Computed values

At the r²SCAN level, a Na₂Zn₃(0 1 3) slab (Immm) shows a workfunction of 3.30 eV.
According to r²SCAN, AuSn2P (R-3m) has a mass density of 8.72 g/cm3, an energy above the lowest-energy combination of other phases of 35 meV/atom, an E_coh per atom of 3.39 eV per atom and a density of states at the Fermi level of 0.30 per eV per atom.
According to r²SCAN, the (101) surface of TaV2C (Cm) has a surface energy of 2.17 J/m2.
According to r2SCAN+rVV10, C₆N₄ (P2₁/c) has an E_form of 0.65 eV per atom.
At the DD-RSH-CAM with spin-orbit coupling level, SbAs₃Se₆ (P2₁/m) shows an offset of the lowest direct gap above the band gap calculated with DD-RSH-CAM of 0.14 eV.
According to r²SCAN, Ba₂₄CrZr₅O₃₆ (P1̄) has an incompressibility of 83 GPa.
According to HSE, BiTiO₃Br (Pnma) has a mean atomic volume of 18.5 Å³ per atom.
At the r²SCAN level, Ba7Sr8NbO16 (R-3m) shows a mass density of 5.67 g/cm3, an energy above the lowest-energy combination of other phases of 121 meV/atom and an E_coh per atom of 5.25 eV per atom.
At the r²SCAN level, Ba₂PI (R3̄m) shows a mean atomic volume of 40.8 Å³ per atom.
At the r²SCAN level, Sc₅MgIn₃ (P6₃/mcm) shows a calculated band-gap energy of 0.00 eV.
According to optB86b-vdW, La₄Te₂Br₃ (P3̄m1) has a net magnetic moment μ of 0.00 μB/atom.
At the r2SCAN+rVV10 level, YSe2 (Immm) shows a mass density of 5.39 g/cm3, an energy above the lowest-energy combination of other phases of 41 meV/atom and an E_coh per atom of 5.06 eV per atom.
According to HSE, HoNbO₄ (C2/c) (remark: 4f levels left out) has a calculated band-gap energy of 5.23 eV. Measurements on it find a band gap of 4.93 eV (monoclinic fergusonite, powder, UV-vis diffuse reflectance).
According to r2SCAN+rVV10, a Mg₂Ag₅Zn₅(3 1 3̄) slab (C2/m) (remark: perhaps lowered by a distortion) has a surface energy of 1.05 J/m2.
According to GGA-PBEsol, TiTaN (Pmn2₁) has a mass density of 10.76 g/cm3, an energy above the lowest-energy combination of other phases of 36 meV/atom and a density of states at the Fermi level of 0.30 per eV per atom.
At the r²SCAN level, TbAuIn₂ (Cmcm) shows an E_form of -0.64 eV per atom.
According to r2SCAN+rVV10, an Ag₈Cd₄PdGe₃Te₁₂Se₄(0 1 0) slab (Cm) (remark: perhaps lowered by a distortion) has a surface energy of 0.41 J/m2.
According to r²SCAN, LaPtGaH₂ (P6₃/mmc) has a shear modulus of 32 GPa and a modulus of elasticity in tension of 87 GPa.
According to r2SCAN+rVV10, RbCu₂Se₂ (I4/mmm) has a mean atomic volume of 22.0 Å³ per atom.
At the RPBE level, an alpha-ThSi2-type LaGe₂(0 0 1) slab (I4₁/amd) (slab: large) shows a RPBE adsorption energy of H of -0.126 eV.
According to r²SCAN, LiCa26O27 (Fm-3m) has a mean atomic volume of 13.7 Å³ per atom.
At the r²SCAN level, a Zr₄TaAl₃(1 0 1) slab (I4/mcm) shows a surface energy of 1.99 J/m2.
At the r2SCAN, against HSE06's band edges level, Ga on Ti's site in Ruddlesden-Popper Sr2TiO4 (I4/mmm) shows an acceptor ionization energy of 0.74 eV and a distance of the deepest charge transition level from the closer band edge of 0.74 eV.
At the r²SCAN level, Mn₆Zn₂CN (P4/mmm) shows a mean atomic volume of 12.6 Å³ per atom.